First-principles data

Cu3Pt6WMo2 (space group Cmmm) (-2% biaxial strain in the (001) plane) was studied in r²SCAN, where its lattice constant a equals 3.837 Å, its lattice constant b equals 11.49 Å, its lattice constant c equals 7.654 Å, its density equals 17.10 g/cm³, its mean distance to the nearest neighbour equals 2.680 Å and its shortest distance from W to its first shell of neighbours equals 2.716 Å.

InS (indium monosulfide) (space group Pnnm) (+1% uniaxial strain along [001]) was studied in HSE, where its lattice constant a equals 4.866 Å, its lattice constant b equals 10.56 Å, its lattice constant c equals 3.994 Å, its density equals 4.756 g/cm³, its mean distance to the nearest neighbour equals 2.515 Å and its shortest distance from In to its first shell of neighbours equals 2.515 Å. In the lab, InS (Pnnm) shows a = 4.443, b = 10.642, c = 3.94 Å (diffraction, on the paper's own axes). In the lab, unstrained InS (orthorhombic, Pnnm) shows a density of 5.2 g/cm³ (298 K).

AlGa3Zn2O8 (space group R-3m) was studied in r²SCAN, where its lattice constant a equals 5.874 Å, its lattice constant c equals 14.27 Å, its density equals 5.785 g/cm³ and its mean distance to the nearest neighbour equals 1.948 Å.

Pb3Sn2Si3 (space group Amm2) was studied in r²SCAN, where its lattice constant a equals 4.377 Å, its lattice constant b equals 8.954 Å, its lattice constant c equals 12.76 Å, its density equals 6.264 g/cm³, its mean distance to the nearest neighbour equals 2.682 Å and its shortest distance from Pb to its first shell of neighbours equals 2.655 Å.

Within GGA-PBEsol, Tb2O3 (terbium(III) oxide) (space group P-3m1) (+2% biaxial strain in the (0001) plane) is found to have a lattice constant a of 3.742 Å and a shortest distance from Tb to its first shell of neighbours of 2.237 Å.

HoSb2O4Cl (space group P4/mmm) was studied in GGA-PBEsol, where its lattice constant a equals 3.752 Å, its lattice constant c equals 8.617 Å, its density equals 6.952 g/cm³ and its mean distance to the nearest neighbour equals 2.312 Å.

Within rVV10, C8H9NSe (space group P-1) (+1.5% biaxial strain in the (001) plane) is found to have a lattice constant a of 6.131 Å, a lattice constant b of 8.004 Å, a lattice constant c of 8.471 Å, a density of 1.676 g/cm³, a mean distance to the nearest neighbour of 1.159 Å and a shortest distance from N to its first shell of neighbours of 1.040 Å.

Bi2PbO6 (space group P-31m) (at 7.5 GPa) was studied in r²SCAN, where its lattice constant a equals 5.579 Å, its lattice constant c equals 4.939 Å, its density equals 8.993 g/cm³ and its mean distance to the nearest neighbour equals 2.144 Å.

Within GGA-PBEsol, InSbSe4 (space group P-1) is found to have a lattice constant a of 8.175 Å, a lattice constant b of 9.218 Å, a lattice constant c of 9.506 Å, a density of 6.079 g/cm³ and a mean distance to the nearest neighbour of 2.606 Å.

Within GGA-PBEsol, CoFe2Ge (space group F-43m) is found to have a lattice constant a of 5.650 Å, a density of 8.958 g/cm³ and a mean distance to the nearest neighbour of 2.447 Å. Measurements on it find a = 5.76 Å (polycrystal, 295 K, X-ray diffraction).

Ti3C2N (space group Immm) was studied in r²SCAN, where its lattice constant a equals 3.040 Å, its lattice constant b equals 4.294 Å, its lattice constant c equals 9.133 Å, its density equals 5.059 g/cm³ and its mean distance to the nearest neighbour equals 2.144 Å.

Within HSE06+D3, C6Al2Cl10N2S4 (space group P-1) (-2% uniaxial strain along [001]) is found to have a lattice constant a of 7.347 Å, a lattice constant b of 7.285 Å, a lattice constant c of 11.10 Å, a density of 1.910 g/cm³, a mean distance to the nearest neighbour of 1.757 Å and a shortest distance from S to its first shell of neighbours of 1.544 Å. In experiments on C6Al2Cl10N2S4 (P-1), a = 7.202, b = 7.229, c = 11.284 Å (293 K, X-ray diffraction, on the paper's own axes).